{"formula": "ordered Hf0.4Zr0.2Ti0.4S2", "sg": "No. 5", "xc": "MACE-MPA-0+D3(BJ) (machine-learned potential)", "V/N [Å^3/atom]": 20.6}
{"formula": "Al3ScYN5", "sg": "No. 44", "xc": "PET-MAD-S 1.6 (machine-learned potential)", "V/N [Å^3/atom]": 10.4}
{"formula": "ordered In0.2Al0.8P", "sg": "No. 8", "xc": "r²SCAN", "V/N [Å^3/atom]": 21.5}
{"formula": "In2AlN3", "sg": "Cmc21", "xc": "PET-MAD-S 1.6 (machine-learned potential)", "V/N [Å^3/atom]": 13.6}
{"formula": "Ti2NbVGe8", "sg": "C222", "xc": "r²SCAN", "V/N [Å^3/atom]": 15.6}
{"formula": "L12 Ni3Fe", "sg": "Pm-3m", "xc": "GGA-PBEsol", "V/N [Å^3/atom]": 10.6, "experiment": "volume = 11.14 Å³/atom (diffraction)"}
{"formula": "Al3In", "sg": "I4/mmm", "xc": "r²SCAN", "V/N [Å^3/atom]": 18.5}
{"formula": "BiSb3Se2Te4", "sg": "Pm", "xc": "MACE-MPA-0+D3(BJ) (machine-learned potential)", "V/N [Å^3/atom]": 30.5}